DFT results

| Crystal | Space group | System | measured | Theory | Result |
|---|---|---|---|---|---|
| cubic AuIn$_2$ | Fm$\bar{3}$m, no. 225 | - | volume 22.91 Å³/atom (diffraction) | GGA-PBE | volume 25 Å³/atom |
| trigonal HfSeS | P$\bar{3}$m1, no. 164 | Br incorporated on the Se sublattice (site 1 of 2), 1/16 substitution | - | PBE+D3(BJ) | substitution energy -0.3 eV |
| CaSO4 | F-43m | (110) surface, 9.0 Å film | - | GGA-PBEsol | calculated band gap 4.2 eV |
| fct PtFe (110) | - | 7.6-Å-thick slab | - | GGA-PBEsol | density of states within about 0.2 eV of the Fermi level 1.120 states/eV per atom; spin polarisation near the Fermi level -52.43 %; largest spin moment on one atom 3.047 μB |